DFT results

Calculations on InOCl in Pmmn with HSE06 with spin-orbit coupling yield an excess of the least direct gap over the band gap by HSE06 with spin-orbit coupling of 0.27 eV and a narrowing of HSE06's band gap by spin-orbit coupling of 0.00 eV.
With DFT (r2SCAN), we obtain for Na5Br4Cl in R-3m, #166 a volume of 25.4 Å³ per atom.
Calculations on Zr3C2 in P-3m1 with DFT (r2SCAN) yield a largest atomic moment of 0.07 μB, a magnetisation of 0.00 T, a size of the spin polarisation at Fermi level of 0.0 % and a lead of parallel spins over the best other order of -6 meV per magnetic atom.
Calculations on Ag2Te in Pbcm with hybrid DFT (HSE06) yield a calculated band gap of 1.29 eV. As measured, Ag2Te (P21/c) has a band gap of 0.06 eV.
Calculations on cubic LuH2 with r2SCAN+rVV10, for the best-conducting or the mean polarisation yield a photon energy at which transitions between bands give an ε2 of 1 for the best-conducting or the mean polarisation of 2.40 eV and an energy of the lowest plasmon for the best-conducting or the mean polarisation of 1.83 eV.
Calculations on KMoO2N in Pbcm, #57 with r2SCAN+rVV10 yield a formation energy of -1.66 eV per atom.
Calculations on RbBe2(BO3)F2 in R32 with hybrid DFT (HSE06) yield a calculated band gap of 7.94 eV. Experimentally, it has an optical gap of 8.18 eV (UV absorption edge).
Calculations on PbHgBr4 in C2/m with r2SCAN+rVV10 yield a static dielectric constant of 17.0.
With DFT (r2SCAN), we obtain for Nb6PtCd in Pm-3, #200 a density of 10.09 g/cm³, a cohesive energy of 5.83 eV/atom and a states at Fermi level of 1.26 per eV per atom.
With DFT (PBEsol), we obtain for Pb3Sb2 in R-3m, #166 a coherence length without defects of 500 nm, a product of λ and the phonons' mean square energy of 29 meV², a spread of the superconducting gap over the Fermi surface of 57 %, a London penetration depth without defects of 84 nm and a logarithmic mean energy of the phonons that couple of 4.1 meV.
Calculations on BaRuHgGe in P4/nmm, #129 with DFT (PBEsol) yield a calculated band gap of 0.00 eV.
Calculations on Li10Sc3TeBr17 in I4/mcm with DFT (r2SCAN) yield a density of 3.63 g/cm³ and a cohesive energy of 3.44 eV/atom.